- trigonal K3Nb2O8Y (No. 164): r2SCAN+D3(BJ)-ATM calculated bandgap 4.88 eV
- rhombohedral In2NV2 (No. 166): r2SCAN+D3(BJ)-ATM electronic density of states near the Fermi level (within about 0.2 eV) 0.682 states/eV per atom
- rhombohedral CdS7Zn6 (No. 160), +5.4% shear deformation between [11-20] and [0001]: r2SCAN meta-GGA strain energy 4.886 meV atom⁻¹, shearing stress (τ) 1.425 GPa
- tetragonal strontium selenate (SrSeO4) (No. 88), -0.75% (001) biaxial strain: vdW-DF-cx atomic volume 14.0 Å3/atom; vs experimental value: unstrained SrSeO4 (P21/c): volume 14.52 Å³/atom (diffraction)
- monoclinic CoCu2Ni (No. 12): HSE06 hybrid DFT (remark: doubtful) atomic volume 11.7 Å3/atom
- trigonal Al4AsN2P (No. 156): r2SCAN meta-GGA mass density 3.246 g/cc, mean nearest-neighbour distance 2.058 angstrom, a 3.520 angstrom, cell length c 11.53 angstrom, average distance from the Al site to the atoms in its nearest-neighbour shell 2.126 angstrom
- Mg2ZnCdO4 (I-4): DSH calculated smallest valence-to-conduction band gap at the same k-point 4.541 eV
- trigonal ordered YIn1.5Ga1.5Sb4 (No. 156): r2SCAN meta-GGA E_f -0.33 eV atom⁻¹
- MgZn2P2 (P-3m1): r2SCAN meta-GGA atomic volume 17.3 Å3/atom
- trigonal CMg2NTi4 (No. 164): PBEsol+DMFT largest local d moment surviving at long times in the paramagnet 0.139 Bohr magnetons, largest instantaneous d-shell moment m_inst 1.592 Bohr magnetons, quasiparticle mass enhancement factor m*/m_b 1.168
- orthorhombic Cs2Pd3Se4 (No. 69): GGA-PBEsol incompressibility 20 GPa
- palladinite (palladium monoxide): HSE06 hybrid DFT calculated bandgap 0.90 eV; vs experimental value: band gap 1.0 eV
- orthorhombic AlNiZn (No. 47): r2SCAN meta-GGA electronic density of states near the Fermi level (within about 0.2 eV) 0.358 states/eV per atom, average v_F 7.294 10⁵ m/s
- cubic ordered Zr0.5Ti0.5Cl3 (No. 225): SevenNet-l3i5 (machine-learned potential) (remark: not the ground state) G_H 20.48 GPa, Hill-averaged Young's modulus 52.65 GPa, elastic stiffness c11 102.4 GPa, elastic stiffness c12 10.20 GPa, elastic stiffness c44 11.05 GPa, Γ-point frequency of the computational cell's topmost phonon branch 327.6 cm^-1
- tetragonal BaLa2Mg3 (No. 123), under uniaxial strain of -3% in the [110] direction: GGA-PBEsol (remark: without LO-TO splitting) highest phonon wavenumber at q = 0 (without LO–TO splitting) 213 cm^-1
- cubic Ag2HfZn (No. 225): MACE-MPA-0 (machine-learned potential) E_f -0.02 eV atom⁻¹
- LiSeAsS (Pm): HSE06 hybrid DFT calculated bandgap 0.47 eV
- cubic AlBi3O (No. 221): r2SCAN meta-GGA electronic density of states near the Fermi level (within about 0.2 eV) 0.617 states/eV per atom
- monoclinic CuSe2Y (No. 12): r2SCAN meta-GGA ⟨d_NN⟩ (Y site, 9-fold coordination) 3.025 angstrom
- RbK4CuO2Se (P4/mmm): DD-r2SCANH calculated bandgap 4.10 eV
- rhombohedral BaK2Mo2O8 (No. 166), +2% [1-100] uniaxial strain, lateral dimensions fixed: r2SCAN+D3(BJ)-ATM average high-frequency dielectric constant 2.902, orientationally averaged refractive index in the long-wavelength limit 1.704
- tetragonal CaIrSn3 (No. 107): PET-OMat-S (machine-learned potential) (remark: without LO-TO splitting) highest phonon wavenumber at q = 0 (without LO–TO splitting) 202 cm^-1
- tetragonal KP2Pd2 (No. 139): PET-MAD-S 1.6 (machine-learned potential) atomic volume 21.2 Å3/atom
- cubic ordered Ba0.5Sr0.5NiO3 (No. 225): HSE06 hybrid DFT calculated bandgap 0.00 eV
- LuH2Se2Cl (P21/m): DFT-LDA (remark: doubtful: it relaxed to a cell whose proportions differ from the given one's by over 8%) atomic volume 18.0 Å3/atom
- hexagonal CW2Zr (No. 194): HSE12s+SOC electronic density of states near the Fermi level (within about 0.2 eV) 0.542 states/eV per atom
- cubic sodium hexafluorotantalate (NaTaF6) (No. 225): PBEsol+D3(BJ)-ATM VRH Poisson's ratio 0.318
- rhombohedral AlAs2B3P2 (No. 160): GGA-PBEsol (remark: without LO-TO splitting) highest phonon wavenumber at q = 0 (without LO–TO splitting) 727 cm^-1
- tetragonal diindium pentatelluride (In2Te5) (No. 87): GGA-PBEsol (remark: doubtful) static relative permittivity 24.6
- rhombohedral Al5Bi2PSb2 (No. 160), +1.6% (0001) biaxial strain: PET-OMat-S (machine-learned potential) atomic volume 30.1 Å3/atom
- Hf3Zr2TiSn2 (Fmmm): GGA-PBEsol electronic density of states near the Fermi level (within about 0.4 eV) 1.164 states/eV per atom, G_H 41.21 GPa, Hill-averaged Young's modulus 110.5 GPa, Γ-point frequency of the computational cell's topmost phonon branch 192.4 cm^-1, mixing energy relative to Zr5TiSn2 and Hf5TiSn2 in the I4/mmm structure 1.341 meV atom⁻¹, VRH Poisson's ratio 0.340
- rhombohedral Cs2H9Mg3Rb (No. 166): LC-ωPBE calculated smallest valence-to-conduction band gap at the same k-point 9.683 eV